First-principles data

DFT (PBE) run on hexagonal Nd6Hf3Cr4Ni (P63/mmc, No. 194) finished: cell volume per atom = 23 Å3/atom
DFT (PBE) run on HfSiO4 (F-43m) (remark: doubtful) finished: hole effective mass mh* harmonically averaged over directions = 1.971 m0
r²SCAN+rVV10 run on rock-salt PbSe (Fm-3m), started as R3m finished: total energy with respect to the Cmcm structure = -34.21 meV per atom
DFT (PBE) run on cristobalite-type BAsO4 (I-4), +2% uniaxial strain along [110] finished: lattice constant a = 4.636 Å, lattice parameter c = 6.815 Å, calculated density = 3.396 g/cm^3, nearest-neighbor distance averaged over all atoms = 1.522 Å, distance from oxygen to the closest atom in its first coordination shell = 1.482 Å, longest O–neighbour distance in the first coordination sphere = 1.483 Å [expt.: unstrained BAsO4 (H0_7, I-4): a = 4.468, c = 6.81 Å; unstrained BAsO4 (tetragonal, I-4): density 3.64 g/cm³ (298 K)]
DFT (PBEsol) run on NaLiTa2O6 (R3), -3% uniaxial strain along [1-100] (remark: doubtful) finished: hole effective mass mh* harmonically averaged over directions = 2.342 m0
rev-vdW-DF2 run on rhombohedral GeBi2Te4 (R3m, No. 160) finished: lattice constant a = 4.354 Å, lattice parameter c = 41.66 Å, calculated density = 7.289 g/cm^3, nearest-neighbor distance averaged over all atoms = 3.041 Å [expt.: GeBi2Te4 (trigonal, R-3m): density 7.512 g/cm³ (X-ray density)]
DFT (r2SCAN) run on cubic Sn5C3 (P-43m, No. 215) finished: bulk elastic modulus = 90 GPa
MACE-MPA-0+D3(BJ) (machine-learned potential) run on rhombohedral Al2InGaO6 (R3, No. 146) (remark: without LO-TO splitting) finished: highest phonon wavenumber at q = 0 (without LO–TO splitting) = 686 cm⁻¹
DFT (PBE) run on hexagonal Cs4SnPI3 (P-6m2, No. 187) finished: lattice constant a = 11.03 Å, lattice parameter c = 4.998 Å, calculated density = 3.351 g/cm^3, nearest-neighbor distance averaged over all atoms = 3.495 Å, distance from cesium to the closest atom in its first coordination shell = 3.547 Å, longest Cs–neighbour distance in the first coordination sphere = 4.339 Å
DFT (PBE) run on rhombohedral AlInO3 (R3c, No. 161) finished: cell volume per atom = 11 Å3/atom
PET-OMat-S (machine-learned potential) run on rhombohedral Zn6GaBi (R-3m, No. 166) finished: formation energy = 0.1 eV/atom
BLYP run on cubic Cs2SiF6 (Fm-3m, No. 225) finished: calculated band-gap energy = 7.4 eV
DFT (PBE) run on NaNbO3 (R3m), +1.5% biaxial strain in the (0001) plane, other dimensions held finished: distance from oxygen to the closest atom in its first coordination shell = 1.891 Å, longest O–neighbour distance in the first coordination sphere = 2.166 Å
DFT (PBEsol) run on monoclinic SrZrC4 (C2/m, No. 12) finished: calculated density = 4.580 g/cm^3, nearest-neighbor distance averaged over all atoms = 1.690 Å, lattice constant a = 7.303 Å, b lattice parameter = 3.561 Å, lattice parameter c = 7.170 Å, β (conventional cell) = 118.1 °
GW (G₀W₀@PBE) run on cubic BAs (F-43m), +1.12% shear strain between [001] and [110] finished: calculated lowest direct bandgap = 3.965 eV [expt.: unstrained BAs (F-43m): smallest direct gap 4.12 eV (298 K, ellipsometry)]
DFT (r2SCAN) run on MgSnO3 (R32), at 5 GPa finished: lattice constant a = 5.195 Å, lattice parameter c = 14.03 Å, calculated density = 5.802 g/cm^3, nearest-neighbor distance averaged over all atoms = 2.022 Å, minimum distance from Sn to any other atom = 2.026 Å
DFT (PBEsol) run on orthorhombic Pt5Co3Al8 (Pmmm, No. 47) finished: cell volume per atom = 13 Å3/atom
PET-OMat-S+D3(BJ) (machine-learned potential) run on trigonal CdZnO2 (P3m1, No. 156), at 5 GPa (remark: without LO-TO splitting) finished: highest phonon wavenumber at q = 0 (without LO–TO splitting) = 565 cm⁻¹
r²SCAN+D3(BJ) run on orthorhombic ScInN2 (Pmn21, No. 31) finished: electron band mass = 0.35 m0
MEAM (force field) run on hexagonal NiFe2Co (P-6m2, No. 187) (remark: without LO-TO splitting) finished: highest phonon wavenumber at q = 0 (without LO–TO splitting) = 298 cm⁻¹
SCAN run on ThRu2 (Fd-3m) (remark: doubtful: the average over energy may be far from the value at the Fermi level itself, and can even change the other way) finished: DOS near EF (about ±0.2 eV) = 1.123 states/eV per atom
PET-MAD-S 1.6+D3(BJ) (machine-learned potential) run on In2AlP2As (Cm) finished: lowest optical-branch frequency at the BZ center (negative for an imaginary mode) = 64.83 cm⁻¹
DFT (PBEsol) run on Sn3HfO8 (R-3) (remark: doubtful: it includes the strain energy of another functional's geometry) finished: formation energy = -2.1 eV/atom
DFT (PBEsol) run on orthorhombic MgSiP2 (Pna21, No. 33) finished: cell volume per atom = 21 Å3/atom [expt.: MgSiP2 (I-42d): volume 20.65 Å³/atom (diffraction)]
DFT (PBEsol) run on cubic SnS2 (Fd-3m, No. 227) (remark: doubtful) finished: ⟨ε∞⟩ = 7.324, static refractive index n(0) averaged over directions = 2.706 [expt.: SnS2 (P-3m1): electronic permittivity 5.7 (along c, infrared reflectivity), refractive index 2.85 (in the basal plane)]
PET-OMAD-S (machine-learned potential) run on HfVSiGe (Pmm2) finished: Hill shear modulus = 43.52 GPa, VRH Young's modulus = 117.9 GPa
DFT (PBE) run on CoPtPd2Si4 (Pm) finished: calculated band-gap energy = 0.0 eV
LDA (VWN) run on trigonal InGaNAs (P3m1, No. 156) finished: calculated band-gap energy = 0.0 eV
RPBE run on monoclinic PtPdNi2Si4 (Pm, No. 6), (010) plane strained biaxially by -1.2% finished: DOS near EF (about ±0.2 eV) = 0.336 states/eV per atom, elastic strain energy = 2.124 meV per atom, direction-averaged in-plane stress σip (positive for tension) = -1.784 GPa
HSE06@PBE run on orthorhombic InAlPAs (Pmm2, No. 25) finished: calculated band-gap energy = 1.5 eV
DFT (PBE) run on rhombohedral InGa3P4 (R3m, No. 160), uniaxial strain ε = +2.4% along [1-100] finished: hole effective mass mh* harmonically averaged over directions = 0.187 m0, elastic strain energy = 4.222 meV per atom, uniaxial tensile stress (negative in compression) = 2.656 GPa
revPBE run on tetragonal RuAg (P4/mmm, No. 123) finished: cell volume per atom = 16 Å3/atom